Calculated properties

With DFT-r2SCAN, we obtain for Co3PdO6 (P2/m) a formation energy of -1.01 eV/atom.
Calculations on Zr3BeN (#63) with DFT-r2SCAN yield a formation energy of -0.92 eV/atom.
Calculations on Cu2O(SO4) (#12) with DFT-r2SCAN yield an energy lowering from the most stable collinear to a non-collinear spin structure of 0.0 meV per magnetic atom, a frozen-geometry noncollinear (NCL) energy gain of 0.6 meV per magnetic atom, a noncoplanar stabilization energy relative to the most stable coplanar or collinear spin configuration of 0.0 meV per magnetic atom, an energy lowering from the trial's own spin structure to the most stable one found, whether collinear or non-collinear of 0.0 meV per magnetic atom, a net moment per magnetic atom from an unconstrained noncollinear calculation of 0.00 Bohr magnetons and a magnetization allowing for noncollinear spins of 0.00 T.
Calculations on the double perovskite Y2NiMnO6(111) surface with r2SCAN+U yield a specific surface energy of 1.55 J m-2.
Calculations on Sc3GeN2 (#194) with DFT-r2SCAN yield an average volume per atom of 14.0 A^3/atom.
Calculations on ZnCN2 (#122) with DFT-r2SCAN yield an a-axis lattice thermal conductivity at 300 K (r2SCAN, phonon BTE) of 6.07 W/m·K, a κ_lat,b (300 K, BTE, r2SCAN) of 6.07 W/m·K, a phonon thermal conductivity along the c axis at 300 K from r2SCAN Boltzmann transport calculations of 7.37 W/m·K, a MFP below which phonons contribute 50% of κ_lat at 300 K (r²SCAN, BTE) of 48.2 nm, an average LTC at 300 K excluding isotope scattering, from r2SCAN Boltzmann transport calculations of 6.60 W/m·K and a four-phonon (4ph) share of scattering among the phonons responsible for heat transport at 300 K from the Peierls–Boltzmann equation in r2SCAN of 30.2 %.
Calculations on Ru2GeP (P21/c) with DFT-r2SCAN yield a formation energy of -0.48 eV/atom.
With r2SCAN, at 300 K with vibrations, we obtain for A15 Nb3Ir a vibrationally corrected r²SCAN volume at 300 K of 17.15 A^3/atom. When it is measured, the volume is 16.89 Å³/atom (diffraction).
With DFT-r2SCAN, we obtain for Sr2Rh2Cu15 (#166) a density ρ of 8.21 g/cm^3, an E_compound − E_competing phases of 54 meV/atom, an atomisation energy per atom of 3.87 eV/atom and a total density of states (TDOS) at E_F of 0.48 per eV per atom.
With DFT-r2SCAN, we obtain for Mg2HgF6 (#162) a low-frequency dielectric constant of 7.1.
Calculations on Nb2CS MAX phase with anisotropic Eliashberg theory in r2SCAN yield a r2SCAN superconducting critical temperature from the anisotropic Eliashberg equations with any spin–orbit coupling (SOC) correction applied of 11.7 K.
Calculations on Si5O(PO4)6 (#148) with r2SCAN+rVV10 yield an average volume per atom of 11.9 A^3/atom.
With DFT-r2SCAN, we obtain for Ni3As2 (Ibam) an average volume per atom of 13.2 A^3/atom.
Calculations on spinel ZnGa2O4 (#227) with AMSET without the carriers' screening of phonons (r2SCAN's bands fitted to HSE06's, with spin-orbit coupling) yield a μ_n at 900 K from AMSET of 20 cm²/(V s), an AMSET power factor at 900 K and optimal electron doping of 2.7 μW/(cm K²), an AMSET thermopower at n = 10¹⁹ cm⁻³ and T = 900 K of -257 μV/K, a peak n-type ZT at 900 K with an assumed lattice thermal conductivity of 0.20, an electron drift mobility along the second-best axis at T = 900 K from AMSET of 20 cm²/(V s) and an inverse electron lifetime due to polar phonons in the impurity-free crystal at 900 K of 292.4 per ps.
Calculations on the Y6Ir5(201) surface (#12) with r2SCAN+rVV10 yield a specific surface energy of 1.37 J m-2.
With DFT-r2SCAN, we obtain for arsenopyrite-type FeAsTe an average volume per atom of 17.9 A^3/atom.